As measured, unstrained SiO2 (C2221) has a volume of 15.08 Å³/atom (diffraction). WC predicts that orthorhombic tridymite (SiO2) (C2221) (-1% uniaxial strain along [100]) has a volume of 13.8 Å³ per atom.

rev-vdW-DF2 gives Sb4Se3 (R-3m, No. 166) ((0001) plane strained biaxially by -1.5%) a strain normal to the (0001) plane of 2.010 %.

DFT-HSE06 predicts that Mg2HgZnSe3S (Cm) has a volume of 25.3 Å³ per atom.

rVV10 predicts that PuRh2Si2 (I4/mmm, No. 139) ((100) plane strained biaxially by +3%) (remark: not the ground state) has a density of states within about 0.2 eV of the Fermi level of 1.146 states/eV per atom, a spin polarisation near the Fermi level of 60.07 % and a largest spin moment on one atom of 5.054 μB.

DFT-HSE06 gives Ta2WFe (P4/mmm, No. 123) (↑↓↑↓ spin stacking of (001) planes) (remark: doubtful: it includes the strain energy of another functional's geometry) an energy relative to the ferromagnetic start of 36.56 meV per Fe atom.

DFT-r2SCAN predicts that AgAlZrTe4 (I-4, No. 82) has a density of 4.999 g/cm³, a mean distance to the nearest neighbour of 2.677 Å, a lattice constant a of 6.354 Å, a lattice constant c of 12.12 Å and a mean distance from the Zr site to its 4 nearest neighbours of 2.766 Å.

MACE-MPA-0 (machine-learned potential) predicts that V7Fe (I4/mmm) (remark: without LO-TO splitting) has a highest zone-center phonon of 289 cm⁻¹.

DFT-r2SCAN gives HoAs2O4Cl (P4/mmm) a formation energy of -1.93 eV per atom.